At the r²SCAN level, ZrTaSi4 in Cm shows an average volume per atom of 17.3 Å3/atom.
At the r²SCAN+SOC level, L12 Al3Ti in Pm-3m shows an average volume per atom of 15.5 Å3/atom.
According to WC, Y2SSe2 in Immm (-3% isotropic strain within the (100) plane) has an average volume per atom of 25.5 Å3/atom.
At the rigid-ion Morse (force field) level, Ti3Sr4O10 in I4/mmm (+1.6% isotropic strain within the (110) plane) shows an average volume per atom of 13.1 Å3/atom.
According to PBEsol+SOC, Mg2BN2Br in C2/c has an average volume per atom of 15.3 Å3/atom.
At the GGA-PBEsol level, CuPt2Ti in I4/mmm shows an average volume per atom of 14.0 Å3/atom.
At the DFT-LDA level, Sb2GeTe4 in C2/m shows an average volume per atom of 30.7 Å3/atom.
According to PET-OMat-S (machine-learned potential), Cu3SbS4 in P-43m (+1.2% uniaxial strain along [111]) has an average volume per atom of 20.0 Å3/atom. Experimentally, unstrained Cu3SbS4 (I-42m) has a volume of 19.55 Å³/atom (diffraction).
At the GGA-PBEsol level, Ti2CuIn in P4/mmm shows an average volume per atom of 16.0 Å3/atom.
According to r²SCAN, Ti2HfB6 in P6/mmm has an average volume per atom of 9.0 Å3/atom.
According to HISS, CsCl-type RuV (+3% axial strain in the [111] direction) has an average volume per atom of 13.1 Å3/atom. Experiment gives unstrained RuV (Pm-3m) a volume of 13.37 Å³/atom (diffraction).
According to rev-vdW-DF2, In2SrI4 in C2/m has an average volume per atom of 42.1 Å3/atom.
According to r²SCAN+SOC, ordered HgSi0.25Ge0.75 in R3m has an average volume per atom of 26.1 Å3/atom.
According to HSE, SnPb3S4 in R-3m has an average volume per atom of 26.1 Å3/atom.
According to MS1, ZnRuTi2 in P4/mmm (-2% axial strain in the [001] direction) has an average volume per atom of 14.7 Å3/atom.
At the r²SCAN level, Ba3TaN3 in Cmcm shows an average volume per atom of 23.3 Å3/atom.
According to PET-OMat-S (machine-learned potential), V4CN in C2/m has an average volume per atom of 10.7 Å3/atom.
According to SOGGA, TaV2MoC4 in Pmm2 has an average volume per atom of 9.7 Å3/atom.
At the PET-OMAD-S (machine-learned potential) level, ScGaAl2N4 in Cmmm (-1.5% uniaxial strain along [100]) shows an average volume per atom of 9.3 Å3/atom.
According to optB88-vdW, NbAuAl2 in P4/mmm (+1% biaxial strain in the (100) plane) has an average volume per atom of 16.5 Å3/atom.
At the PET-MAD-S 1.6 (machine-learned potential) level, ordered TiSi0.5Ge1.5 in Amm2 shows an average volume per atom of 15.4 Å3/atom.
According to GGA-PBEsol, RuTi2Hf in P4/mmm has an average volume per atom of 16.4 Å3/atom.
At the r²SCAN level, Ba2Nb2O7 in C2/m (at 4 GPa) shows an average volume per atom of 16.8 Å3/atom.
According to PET-OMat-S (machine-learned potential), Mn2B in I4/mcm has an average volume per atom of 8.8 Å3/atom. In the lab, it shows a volume of 9.29 Å³/atom (diffraction).